Task: estimate the r²SCAN result for FeMnB2 in Amm2, No. 38.
Answer: atomic volume 8.3 Å^3/atom

Q: What does LAK give for CaPd2P2 in P4/mmm?
A: The DOS within ~0.2 eV of EF is 0.311 states/eV per atom.

Task: estimate the PBEsol result for In2GaAlSb3As in P1.
Answer: atomic volume 29.9 Å^3/atom

Task: estimate the PBEsol result for Al2Ga2N3P in Cm, No. 8.
Answer: ΔEf -0.62 eV/atom

Task: estimate the r²SCAN result for Ga3Rh2Ni in P4/mmm, No. 123 (in the IrRh2Ga3 lattice).
Answer: average nearest-neighbor distance ⟨dNN⟩ 2.591 Å and ⟨dNN⟩ (Ni site, 8-fold coordination) 2.550 Å

Task: estimate the HSE06 result for In2MgSeS3 in P1, No. 1 (+1.2% [100] uniaxial strain).
Answer: computed bandgap energy 2.75 eV

Q: What does HSE12 give for CrB-type yttrium monosilicide?
A: The atomic volume is 21.5 Å^3/atom.

Task: estimate the r²SCAN result for Hf3Ba4O10 in I4/mmm, No. 139 (strained +0.75% in shear between [100] and [001]) (remark: without LO-TO splitting).
Answer: top zone-centre optical mode 709 cm⁻¹

Task: estimate the PBEsol result for AlCuSrSi2 in I-4m2, No. 119.
Answer: ΔEf -0.37 eV/atom

Task: estimate the PBEsol result for strontium monosilicide in R-3m, No. 166.
Answer: ρ(300 K) 19.3 uOhm cm

Task: estimate the PBEsol result for In2B2P3As in R3m, No. 160.
Answer: frequency of the lowest Γ-point optical mode (negative values denote imaginary frequencies) 23.95 cm⁻¹

Q: What does r²SCAN+D3(BJ)-ATM give for moganite (silica) (under biaxial strain of +0.5% in the (010) plane)?
A: The atomic volume is 12.4 Å^3/atom.
In experiments on unstrained SiO2 (C2/c), the volume is 12.67 Å³/atom (298 K, diffraction).

Q: What does LDA give for Cd5S4Te in I-4m2, No. 119?
A: The computed bandgap energy is 0.37 eV.
In experiments on CdS0.8Te0.2 (alloy), the optical gap is 2.0 eV (film, direct allowed transition, Tauc plot).

Q: What does mBJ give for TiHfMg2N4 in P2/m, No. 10?
A: The computed lowest direct bandgap is 1.482 eV.

Task: estimate the r²SCAN result for WZn3N4 in I-42m, No. 121 (remark: doubtful: two programs disagree under PBEsol).
Answer: lattice thermal conductivity in the c direction at 300 K 42.70 W/mK

Q: What does r²SCAN give for Ni5Zr in Cmmm, No. 65 (under uniaxial strain of +1.6% in the [010] direction, other dimensions fixed)?
A: The average nearest-neighbor distance ⟨dNN⟩ is 2.504 Å, the minimum distance from Zr to its nearest neighbors is 2.596 Å and the longest Zr–neighbour distance in the first coordination sphere is 2.653 Å.